Simulation summary

Formula	Symmetry	Case	Functional	Calculated smallest direct gap [eV]	experiment
TiSi2C3	P3m1	-	GW (G0W0 from PBE)	1.830	-
antifluorite dipotassium monosulfide	-	-	HSE06@PBE	3.570	-
NaInSe2	R-3m	-	PBE0@PBE	2.738	-
InAlO3	R3m	-	GW (G0W0 from PBE)	4.225	-
zinc-blende boron monoarsenide	-	under 16 GPa pressure	PBE0	5.012	BAs (F-43m) at ambient pressure: smallest direct gap = 4.12 eV (298 K, ellipsometry)
ordered In0.5Ga0.5N	R3m	+1.5% strain applied along the [0001] axis	GW (G0W0 from PBEsol)	0.775	In0.5Ga0.5N (alloy, wurtzite, P63mc): band gap = 1.75 eV (film, 295 K, optical absorption)
Al2InN3	P-3m1	-	HSEsol	4.225	-
SnSi5	I-4m2	-	HSE06@PBE	0.845	-
Na3OI	Pm-3m	-	r²SCAN	2.815	-
β-cristobalite silicon(IV) oxide	I-42d	under biaxial strain of -1.5% in the (110) plane	HSE06@PBE	7.838	unstrained SiO2 (P42/mnm): optical gap = 8.75 eV (single crystal, 290 K, optical absorption threshold)
ceria (ceric oxide)	Fm-3m	under biaxial strain of +2% in the (001) plane	PBEsol+D3	1.855	unstrained CeO2 (fluorite, Fm-3m): smallest direct gap = 3.37 eV (powder, diffuse reflectance)
zinc-blende AlP	F-43m	-	GW (G0W0 from LDA)	3.991	smallest direct gap = 3.56 eV (300 K)